Simulation summary

PBE run on orthorhombic HfN3TiZr (No. 44) finished: D(E) averaged from about 0.2 eV below to about 0.2 eV above EF = 0.397 states/eV per atom
PBEsol run on rhombohedral GeSi3 (No. 160) finished: unit-cell parameter a = 3.879 Å, c lattice constant = 19.00 Å
r2SCAN+D3(BJ)-ATM run on AlN, C substitutional on N, 1-in-24 doping, with +2.4% equibiaxial strain parallel to (0001) finished: total spin moment ms of the cell = 1 μ_B, largest local magnetic moment (spin contribution) = 0.377 μ_B
PBE+D3(BJ) run on tetragonal BiClO (No. 129), sheet, 1 layer thick finished: E_vac − E_CBM = 4.65 eV
LDA run on rhombohedral Bi(11-20) slab, 11.5-Å-thick slab (remark: doubtful) finished: D(E) averaged from about 0.2 eV below to about 0.2 eV above EF = 0.130 states/eV per atom
PBE run on Ni2In-type GeMnNi finished: D(E) averaged from about 0.4 eV below to about 0.4 eV above EF = 0.674 states/eV per atom, spin polarisation near the Fermi level = -16.40 %, largest local magnetic moment (spin contribution) = 2.753 μ_B
PBE run on trigonal Al2NP (No. 156) finished: lowest zone-center optical phonon frequency (negative if imaginary) = 146.6 cm-1
PBEsol run on Ga3PAs2 (P63mc), (10-10) surface, 3.4 Å film finished: specific surface energy = 0.53 J/m^2
HSE06@PBE run on wurtzite CSi(10-10) slab, hydrogen-terminated film, 16.1 Å thick finished: E_vac − E_CBM = 1.98 eV
r²SCAN run on BiBr2O2Sb, sheet finished: maximum zone-centre vibrational frequency of the computational cell = 545.3 cm-1
r²SCAN run on CdSnAs2 (R-3m), neutral Cd interstitial, 28-atom cell finished: largest atomic shift in the host crystal = 0.455 Å
r2SCAN+D3(BJ)-ATM run on tetragonal CdMoO6Te (No. 113), sheet, 1 layer thick finished: electron effective mass m* = 1.07 m₀
PBE run on orthorhombic AsGaNi2(1 0 0) slab (No. 31), 6.9-Å-thick slab finished: electron work function = 4.65 eV
r²SCAN run on rhombohedral AgGaO6Sn2 (No. 146), neutral Ga on the Ag site, 40-atom supercell, referenced to the pure elements (remark: doubtful: it includes the strain energy of another functional's geometry) finished: E_f = -0.76 eV
LDA+U run on rhombohedral AlAs2FeO6 (No. 160) finished: magnetization M = 0.50 μB/atom
PBEsol run on CoSn2, (101) film, about 8 Å thick finished: unit-cell parameter a = 5.196 Å, b-axis lattice constant = 5.196 Å, mean NN distance = 2.578 Å, thickness between the outermost atoms = 6.787 Å
PET-OMat-S (machine-learned potential) run on trigonal AgInSn(11-20) slab (No. 156), 8.4-Å-thick slab finished: specific surface energy = 0.31 J/m^2
LDA+SOC run on rhombohedral GeSb2Se2Te2 (No. 160) (remark: doubtful: it includes the strain energy of another functional's geometry) finished: ΔHf = -0.16 eV atom⁻¹
PBE run on rhombohedral C2TiW (No. 166), neutral Ti-site vacancy, supercell of 28 atoms finished: D(E) averaged from about 0.4 eV below to about 0.4 eV above EF = 0.299 states/eV per atom
PBEsol run on L10 NiFe (P4/mmm), (110) surface, 3.5 Å film finished: electron work function = 4.74 eV
r²SCAN run on monoclinic GaIn5Se3Te3 (No. 8), sheet, 1 layer thick finished: IP = 5.84 eV
LAK run on Ga2AlAs3 (I-4m2), (100) surface, 4.1 Å film finished: calculated band gap = 2.01 eV
MACE-MPA-0 (machine-learned potential) run on Na3As-type Na3Sb finished: average volume per atom = 29.3 A^3/atom [measured: volume = 29.48 Å³/atom (diffraction)]
RPBE run on SrAl4 (I4/mmm), Na substituting for Sr, 1 in 5 finished: D(E) averaged from about 0.4 eV below to about 0.4 eV above EF = 0.278 states/eV per atom